Calculated properties

Crystal  Space group  System  Method  Remark  Result  observed
Mg3CaSe4  Cm  [010] axis strained by -3.6%, remaining dimensions unchanged  DFT (PBEsol)  without LO-TO splitting  highest Γ-point phonon frequency 314 1/cm  -
Cr7Mo  I4/mmm  (001) in-plane biaxial strain of -2%  HSE06 hybrid DFT  -  density of states N(E) averaged over approximately E_F ± 0.2 eV 0.384 states/eV per atom; energy relative to the unstrained structure 19.91 meV per atom; average in-plane normal stress (+ tensile, − compressive) -13.73 GPa  -
ZrSi2CGe2  Imm2  -  DFT (PBEsol)  -  G_VRH 24.79 GPa; Hill Young's modulus E_H 68.51 GPa; Poisson's ratio from the Hill-averaged bulk and shear moduli 0.382; longitudinal wave velocity of the polycrystalline aggregate 5.322 km s⁻¹; transverse elastic wave velocity in the polycrystal 2.329 km s⁻¹; Debye temperature Θ_D from the average sound velocity 296.3 K  -
Sn2Ge3SiN8  R3m  -  HSE06+BSE  -  BSE refractive index at 589 nm 2.571  -
AlIrY  P-62m  -  WC  -  formation energy per atom -0.91 eV per atom  -
Ir3Mg  Imm2  P = 3 GPa  PET-OMat-S (machine-learned potential)  without LO-TO splitting  highest Γ-point phonon frequency 347 1/cm  -
AlY2Si3  Imm2  -  BEEF-vdW  -  formation energy per atom -0.55 eV per atom  -
Mo10TiTa  C2/m  -  MACE-MPA-0 (machine-learned potential)  -  bulk modulus 292 GPa  -
AlGa2In2P5  Imm2  -  r2SCANh  -  computed minimum direct band gap 2.439 eV  -
Al2S2Se  Imm2  -  r2SCAN meta-GGA  -  average volume per atom 22.8 Å³ per atom  -
AgSr2LiP2  P-6m2  -  BEEF-vdW  -  formation energy per atom -0.89 eV per atom  -
stannite ZnCu2GeS4  I-42m  -  r2SCAN+D3(BJ)-ATM  -  average volume per atom 18.3 Å³ per atom  -
CsLiTa2O6  Pmm2  -  TASK  -  m_e* 0.52 mₑ  -
PbInI2Br  Cm  -  DFT (PBEsol)  -  m_e* 0.45 mₑ  -
As4SiS8  F-43m  -  DFT (PBEsol)  -  frequency of the lowest Γ-point optical mode (negative values denote imaginary frequencies) 63.53 1/cm; ε_∞ (isotropic average) 11.33; mean long-wavelength refractive index 3.366; signed birefringence (n_ε − n_ω) 0.000  -
Zn2BeMgO4  P3m1  -  PBEsol+U  -  average volume per atom 10.3 Å³ per atom  -
AgPtTi  P4/nmm  -  DFT (PBEsol)  -  formation energy per atom -0.54 eV per atom  -
AuV  P4/nmm  P = 16 GPa  r2SCAN meta-GGA  without LO-TO splitting  highest Γ-point phonon frequency 320 1/cm  -
Al2GaB2As5  R3m  -  HSE06 hybrid DFT  -  computed band gap 1.00 eV  -
CuHf4N2S  P-6m2  -  r2SCAN+SOC  -  formation energy per atom -1.30 eV per atom  -
Zn4HgO5  I4/m  -  MACE-MPA-0 (machine-learned potential)  -  formation energy per atom -1.14 eV per atom  -
SnSrSc2O6  R3  -  HSE06+BSE  -  E_B of the lowest-lying direct exciton 0.585 eV; BSE refractive index at 589 nm 2.085  -
PdNb4  Fmmm  -  r2SCAN meta-GGA  -  computed band gap 0.00 eV  -
Sn3Si2  Imm2  -  r2SCAN meta-GGA  -  ρ_calc 4.781 g cm⁻³; average nearest-neighbor distance 2.605 Å; lattice parameter a 4.303 Å; unit cell dimension b 4.327 Å; unit-cell edge length c 30.77 Å; avg. NN distance at the Sn site (4 neighbors) 2.699 Å  -
TiFe4Au  F-43m  -  MACE-MPA-0 (machine-learned potential)  -  Poisson's ratio from the Hill-averaged bulk and shear moduli 0.289; longitudinal wave velocity of the polycrystalline aggregate 5.038 km s⁻¹; transverse elastic wave velocity in the polycrystal 2.743 km s⁻¹; Debye temperature Θ_D from the average sound velocity 384.2 K  -
Ru2CuAl3  Cmmm  -  r2SCAN meta-GGA  -  average volume per atom 13.1 Å³ per atom  -
Ti4CN  Cmmm  -  DFT (PBEsol)  -  density of states N(E) averaged over approximately E_F ± 0.4 eV 0.584 states/eV per atom; highest Gamma-point phonon wavenumber of the calculated cell 699.7 1/cm  -
NiMn2Cr  P4/mmm  [100] axis strained by +1.5%, remaining dimensions unchanged  r2SCAN meta-GGA  doubtful  density of states N(E) averaged over approximately E_F ± 0.2 eV 0.521 states/eV per atom; avg. Fermi velocity v_F 3.726 10⁵ m/s; spin polarization near the Fermi level -18.18 %; maximum spin magnetic moment on a single atom 3.802 Bohr magnetons; energy relative to the unstrained structure 1.530 meV per atom; uniaxial stress (tension positive) 2.353 GPa  -
Na4SiCN4  C2/m  -  r2SCAN meta-GGA  -  highest Gamma-point phonon wavenumber of the calculated cell 1976 1/cm  -
Ba3V2O8  R-3m  +1.5% uniaxial strain along [1-100]  r2SCAN+D3(BJ)-ATM+SOC  -  average volume per atom 15.8 Å³ per atom  unstrained Ba3V2O8 (R-3m): volume = 15.88 Å³/atom (diffraction)
MgBeGe2P4  I-4  -1.2% biaxial strain in the (001) plane  DFT (PBEsol)  doubtful  ε_∞ (isotropic average) 10.72; mean long-wavelength refractive index 3.273  -
CoMo2P  Amm2  -  DFT (PBEsol)  -  average volume per atom 13.0 Å³ per atom  -